According to PET-MAD-S 1.6 (machine-learned potential), TiAl₂O₅ (No. 36) has a cell volume per atom of 10 Å³/atom.
At the PBEsol level, Ni₅PdFeMn (No. 123) (-1.5% biaxial strain in the (001) plane) shows a cell volume per atom of 11 Å³/atom.
According to GFN1-xTB (tight binding), Ni₃PdSi₄ (No. 6) (+1.5% biaxial strain in the (100) plane) (remark: doubtful: it relaxed to a cell whose proportions differ from the given one's by over 8%) has a cell volume per atom of 15 Å³/atom.
According to MS2, TiSnBa₂O₆ (No. 123) (at 2 GPa) has a cell volume per atom of 13 Å³/atom.
At the PET-MAD-S 1.6 (machine-learned potential) level, WVN (No. 8) shows a cell volume per atom of 11 Å³/atom.
At the r2SCAN level, SnO₂ (No. 12) shows a cell volume per atom of 14 Å³/atom. Experimentally, SnO2 (P42/mnm) has a volume of 11.97 Å³/atom (diffraction).
According to GFN1-xTB (tight binding), wurtzite AlP has a cell volume per atom of 22 Å³/atom.
According to rigid-ion Morse (force field), SnSi3O8 (C2) (-3.6% biaxial strain in the (001) plane) has a cell volume per atom of 14 Å³/atom.
At the PET-MAD-S 1.6 (machine-learned potential) level, CdAu₄Na₂S₄ (No. 72) shows a cell volume per atom of 23 Å³/atom.
At the PBEsol level, Zr2TaCo2Si3 (Cmc21) (-0.8% biaxial strain in the (001) plane) shows a cell volume per atom of 14 Å³/atom.
According to SevenNet-l3i5 (machine-learned potential), MgS (P63mc) has a cell volume per atom of 23 Å³/atom. Experimentally, MgS (Fm-3m) has a volume of 17.61 Å³/atom (diffraction).
At the MACE-MPA-0 (machine-learned potential) level, NbZrSr₂O₆ (No. 123) (started as P4mm) shows a cell volume per atom of 14 Å³/atom.